Li3Pt4Ge [I4/mmm, tetragonal], spin-orbit: if heavy
functional: the Boltzmann equation for a metal (on r2SCAN's electron-phonon coupling, with PBEsol's spin-orbit correction)
phonon-limited electrical resistivity at 300 K: 4.50 uOhm cm
lowest principal value of ρe-ph at 300 K from r2SCAN with any correction for spin-orbit interaction: 4.37 uOhm cm
maximum-to-minimum directional resistivity ratio from r2SCAN with any spin-orbit coupling correction: 1.05
electron mean free path λ at 300 K (r2SCAN, with any SOC correction): 46.5 nm
τ_Drude (300 K, r2SCAN, SOC-corrected where applicable): 37.7 fs
r2SCAN square-wire resistivity ρ (w = 8 nm, T = 300 K, any SOC correction included): 27.0 uOhm cm

Mg3Rh4Al [Im-3m, cubic], spin-orbit: if heavy
functional: phonons alone in r2SCAN, at 300 K
phonon-limited electrical resistivity at 300 K: 4.10 uOhm cm
electron mean free path λ at 300 K (r2SCAN, with any SOC correction): 25.0 nm

ScNbB4 [P6/mmm], spin-orbit: if heavy
functional: phonons alone in r2SCAN, at 300 K
phonon-limited electrical resistivity at 300 K: 8.06 uOhm cm
electron mean free path λ at 300 K (r2SCAN, with any SOC correction): 25.3 nm

Fe2NiH [I4/mmm]
functional: phonons alone in PBEsol, with the spins held in order, at 300 K
phonon-limited electrical resistivity at 300 K: 8.05 uOhm cm
mean free path of conduction electrons at 300 K limited by lattice vibrations alone: 18.6 nm

Ti2Ge [P-62m], spin-orbit: if heavy
functional: phonons alone in r2SCAN, at 300 K
phonon-limited electrical resistivity at 300 K: 35.95 uOhm cm
electronic mean free path ℓ at T = 300 K: 6.8 nm

fluorite-type CuAl2, spin-orbit: if heavy
functional: phonons alone in r2SCAN, at 300 K
phonon-limited electrical resistivity at 300 K: 4.08 uOhm cm
electron mean free path λ at 300 K (r2SCAN, with any SOC correction): 23.8 nm
measured: CuAl2 (I4/mcm): resistivity 6.5 μΩ cm (295 K)

Cu6Zn2Al [Immm, orthorhombic], spin-orbit: if heavy
functional: phonons alone in r2SCAN, at 300 K
phonon-limited electrical resistivity at 300 K: 3.84 uOhm cm
electron mean free path λ at 300 K (r2SCAN, with any SOC correction): 20.5 nm

Mo7Tc [Im-3m, cubic], spin-orbit: if heavy
functional: phonons alone in r2SCAN, at 300 K
phonon-limited electrical resistivity at 300 K: 14.19 uOhm cm
electron mean free path λ at 300 K (r2SCAN, with any SOC correction): 6.9 nm

YBeSi [I41md, tetragonal], spin-orbit: if heavy
functional: phonons alone in r2SCAN, at 300 K
phonon-limited electrical resistivity at 300 K: 18.84 uOhm cm
electron mean free path λ at 300 K (r2SCAN, with any SOC correction): 8.6 nm

perovskite CaNiH3, spin-orbit: if heavy
functional: phonons alone in r2SCAN, at 300 K
phonon-limited electrical resistivity at 300 K: 2.56 uOhm cm
electron mean free path λ at 300 K (r2SCAN, with any SOC correction): 59.7 nm

Ni2GaAl2 [P-3m1, trigonal], spin-orbit: if heavy
functional: phonons alone in r2SCAN, at 300 K
phonon-limited electrical resistivity at 300 K: 5.60 uOhm cm
electron mean free path λ at 300 K (r2SCAN, with any SOC correction): 27.6 nm

Zr5Al2AsN [C2/c, monoclinic], spin-orbit: if heavy
functional: phonons alone in r2SCAN, at 300 K
phonon-limited electrical resistivity at 300 K: 114.34 uOhm cm
electronic mean free path ℓ at T = 300 K: 2.6 nm

MgCu2 [Fd-3m], spin-orbit: if heavy
functional: phonons alone in r2SCAN, at 300 K
phonon-limited electrical resistivity at 300 K: 4.67 uOhm cm
electron mean free path λ at 300 K (r2SCAN, with any SOC correction): 18.6 nm
measured: resistivity 5.15 μΩ cm

YCoAl5 [P4/mmm, tetragonal], spin-orbit: if heavy
functional: phonons alone in r2SCAN, at 300 K
phonon-limited electrical resistivity at 300 K: 9.97 uOhm cm
electron mean free path λ at 300 K (r2SCAN, with any SOC correction): 18.7 nm

PdPt2Be6 [C222], spin-orbit: if heavy
functional: the Boltzmann equation for a metal (on r2SCAN's electron-phonon coupling, with PBEsol's spin-orbit correction)
phonon-limited electrical resistivity at 300 K: 20.38 uOhm cm
lowest principal value of ρe-ph at 300 K from r2SCAN with any correction for spin-orbit interaction: 18.17 uOhm cm
maximum-to-minimum directional resistivity ratio from r2SCAN with any spin-orbit coupling correction: 1.29
electron mean free path λ at 300 K (r2SCAN, with any SOC correction): 9.7 nm
τ_Drude (300 K, r2SCAN, SOC-corrected where applicable): 12.6 fs
r2SCAN square-wire resistivity ρ (w = 8 nm, T = 300 K, any SOC correction included): 31.0 uOhm cm

CrB-type HfAl, spin-orbit: if heavy
functional: the Boltzmann equation for a metal (on r2SCAN's electron-phonon coupling, with PBEsol's spin-orbit correction)
phonon-limited electrical resistivity at 300 K: 25.26 uOhm cm
lowest principal value of ρe-ph at 300 K from r2SCAN with any correction for spin-orbit interaction: 14.78 uOhm cm
maximum-to-minimum directional resistivity ratio from r2SCAN with any spin-orbit coupling correction: 2.85
electron mean free path λ at 300 K (r2SCAN, with any SOC correction): 5.6 nm
τ_Drude (300 K, r2SCAN, SOC-corrected where applicable): 8.6 fs
r2SCAN square-wire resistivity ρ (w = 8 nm, T = 300 K, any SOC correction included): 19.6 uOhm cm

Nb3Mo [Fm-3m, cubic], spin-orbit: if heavy
functional: phonons alone in r2SCAN, at 300 K
phonon-limited electrical resistivity at 300 K: 11.73 uOhm cm
electron mean free path λ at 300 K (r2SCAN, with any SOC correction): 4.8 nm

Co2Be9B [R3m, rhombohedral], spin-orbit: if heavy
functional: phonons alone in r2SCAN, at 300 K
phonon-limited electrical resistivity at 300 K: 20.78 uOhm cm
electron mean free path λ at 300 K (r2SCAN, with any SOC correction): 9.7 nm

MnFeCo4AlSi [P4/mmm, tetragonal]
functional: phonons alone in PBEsol, with the spins held in order, at 300 K
phonon-limited electrical resistivity at 300 K: 10.35 uOhm cm

CaGaC3 [R-3m], spin-orbit: if heavy
functional: phonons alone in r2SCAN, at 300 K
phonon-limited electrical resistivity at 300 K: 11.72 uOhm cm
electron mean free path λ at 300 K (r2SCAN, with any SOC correction): 20.9 nm

LiNiGaAl [F-43m], spin-orbit: if heavy
functional: phonons alone in r2SCAN, at 300 K
phonon-limited electrical resistivity at 300 K: 5.84 uOhm cm
electron mean free path λ at 300 K (r2SCAN, with any SOC correction): 17.9 nm

Sc3AlB8 [P6/mmm, hexagonal], spin-orbit: if heavy
functional: phonons alone in r2SCAN, at 300 K
phonon-limited electrical resistivity at 300 K: 16.78 uOhm cm
electron mean free path λ at 300 K (r2SCAN, with any SOC correction): 10.1 nm

ZrBeB [P63/mmc], spin-orbit: if heavy
functional: phonons alone in r2SCAN, at 300 K
phonon-limited electrical resistivity at 300 K: 14.14 uOhm cm
electron mean free path λ at 300 K (r2SCAN, with any SOC correction): 7.5 nm

Mg3GaN [Pm-3m, cubic], spin-orbit: if heavy
functional: phonons alone in r2SCAN, at 300 K
phonon-limited electrical resistivity at 300 K: 13.40 uOhm cm
electron mean free path λ at 300 K (r2SCAN, with any SOC correction): 12.7 nm

Ta3Ru2 [R-3m], spin-orbit: if heavy
functional: the Boltzmann equation for a metal (on r2SCAN's electron-phonon coupling, with PBEsol's spin-orbit correction)
phonon-limited electrical resistivity at 300 K: 128.01 uOhm cm
lowest principal value of ρe-ph at 300 K from r2SCAN with any correction for spin-orbit interaction: 109.86 uOhm cm
maximum-to-minimum directional resistivity ratio from r2SCAN with any spin-orbit coupling correction: 1.74
electronic mean free path ℓ at T = 300 K: 2.9 nm
τ_Drude (300 K, r2SCAN, SOC-corrected where applicable): 4.8 fs
r2SCAN square-wire resistivity ρ (w = 8 nm, T = 300 K, any SOC correction included): 136.6 uOhm cm

Nb4MoBe2Si [I4/mcm], spin-orbit: if heavy
functional: phonons alone in r2SCAN, at 300 K
phonon-limited electrical resistivity at 300 K: 67.90 uOhm cm
electronic mean free path ℓ at T = 300 K: 3.3 nm

Pd3Te4 [R-3m, rhombohedral], spin-orbit: if heavy
functional: the Boltzmann equation for a metal (on r2SCAN's electron-phonon coupling, with PBEsol's spin-orbit correction)
phonon-limited electrical resistivity at 300 K: 24.27 uOhm cm
lowest principal value of ρe-ph at 300 K from r2SCAN with any correction for spin-orbit interaction: 19.73 uOhm cm
maximum-to-minimum directional resistivity ratio from r2SCAN with any spin-orbit coupling correction: 2.28
electron mean free path λ at 300 K (r2SCAN, with any SOC correction): 7.2 nm
τ_Drude (300 K, r2SCAN, SOC-corrected where applicable): 9.3 fs
r2SCAN square-wire resistivity ρ (w = 8 nm, T = 300 K, any SOC correction included): 35.1 uOhm cm

MgNi2Ge [Fm-3m, cubic], spin-orbit: if heavy
functional: phonons alone in r2SCAN, at 300 K
phonon-limited electrical resistivity at 300 K: 14.82 uOhm cm
electron mean free path λ at 300 K (r2SCAN, with any SOC correction): 7.4 nm

TaNbMn2Co4 [P4/mmm, tetragonal]
functional: phonons alone in PBEsol, with the spins held in order, at 300 K
phonon-limited electrical resistivity at 300 K: 15.88 uOhm cm
mean free path of conduction electrons at 300 K limited by lattice vibrations alone: 14.6 nm

FeNiPt [P3112, trigonal]
functional: phonons alone in PBEsol, with the spins held in order, at 300 K
phonon-limited electrical resistivity at 300 K: 4.44 uOhm cm
mean free path of conduction electrons at 300 K limited by lattice vibrations alone: 43.5 nm

Co9SnGe8 [P-6m2, hexagonal], spin-orbit: if heavy
functional: the Boltzmann equation for a metal (on r2SCAN's electron-phonon coupling, with PBEsol's spin-orbit correction)
phonon-limited electrical resistivity at 300 K: 9.75 uOhm cm
lowest principal value of ρe-ph at 300 K from r2SCAN with any correction for spin-orbit interaction: 3.54 uOhm cm
maximum-to-minimum directional resistivity ratio from r2SCAN with any spin-orbit coupling correction: 22.58
electron mean free path λ at 300 K (r2SCAN, with any SOC correction): 12.9 nm
τ_Drude (300 K, r2SCAN, SOC-corrected where applicable): 21.2 fs
r2SCAN square-wire resistivity ρ (w = 8 nm, T = 300 K, any SOC correction included): 5.3 uOhm cm

Sc3RuC4 [C2/m, monoclinic], spin-orbit: if heavy
functional: phonons alone in r2SCAN, at 300 K
phonon-limited electrical resistivity at 300 K: 46.06 uOhm cm
electronic mean free path ℓ at T = 300 K: 8.5 nm